First-principles data

Compound & Space group & Case & experiment & Theory & Remark & Result \\
\hline
wurtzite beryllium selenide & - & - & BeSe (F-43m): electronic permittivity = 6.1 & r²SCAN & - & electronic permittivity 5.56; ionic permittivity 1.84; refractive index 2.36; birefringence 0.027; reflectance below the gap 0.164; electronic polarisability 4.96 Å³ per formula unit \\
orthorhombic Sr$_2$MgP$_2$ & Cmc2$_1$ & - & - & r2SCAN and r2SCAN+rVV10 & signs depend on the cell's orientation & ions' part of the Pockels coefficient (r23) 1.04 pm/V; ions' part of the Pockels coefficient (r33) -1.40 pm/V; ions' part of the Pockels coefficient (r42) 0.82 pm/V; ions' part of the Pockels coefficient (r13) 0.53 pm/V; ions' part of the Pockels coefficient (r51) 0.11 pm/V \\
CuCoSnS4 & Imma & at 300 K & - & r²SCAN & - & lattice thermal conductivity (a) 7.8 W/(m K); lattice thermal conductivity (b) 7.4 W/(m K); lattice thermal conductivity (c) 7.2 W/(m K) \\
monoclinic ordered In$_{0.75}$Ga$_{0.25}$N & Cm & 3d5/2 core orbital of indium & - & HSE06 & - & binding energy from the valence band top 440.07 eV \\